Computed values

Task: estimate the M06-SX result for ordered W₀.₂₅Mo₀.₇₅Se₂ [P-6m2] ((0001) in-plane biaxial strain of -3%).
Answer: calculated smallest direct gap 2.446 eV

Q: What does DFT-HSE06 give for RbCs₃OI₂ [Immm] ((001) in-plane biaxial strain of +1%)?
A: The calculated smallest direct gap is 2.009 eV, the strain-induced change in total energy is 0.731 meV atom⁻¹ and the average of the two in-plane principal stresses (tension taken as positive) is 0.213 GPa.

Q: What does DFT-HSE06 give for ordered HfS₀.₅Se₁.₅ [P3m1] ((0001) plane strained biaxially by -3%, remaining dimensions unchanged)?
A: The calculated smallest direct gap is 1.874 eV.
Experiment gives unstrained HfS0.5Se1.5 (alloy, P-3m1) a band gap of 1.35 eV (300 K, optical absorption edge).

Task: estimate the DD-RSH-CAM result for RuAsTe [P2₁].
Answer: calculated smallest direct gap 1.433 eV

Task: estimate the DFT-HSE06 result for Bi2Si3O9 [P63/m] (+1.2% uniaxial strain along [1-100]).
Answer: calculated smallest direct gap 5.057 eV

Q: What does GW (G₀W₀@r2SCAN) give for CuKCs₄O₂Se [P4/mmm]?
A: The calculated smallest direct gap is 1.938 eV.

Task: estimate the DD-r2SCANH result for CHN5O3 [Cc] (-0.8% uniaxial strain along [001]).
Answer: calculated smallest direct gap 7.108 eV

Task: estimate the mBJ result for brookite TiO2 [Pbca] (+3.6% shear strain between [001] and [100]).
Answer: calculated smallest direct gap 3.259 eV
When unstrained TiO2 (brookite, Pbca) is measured, the band gap is 3.23 eV.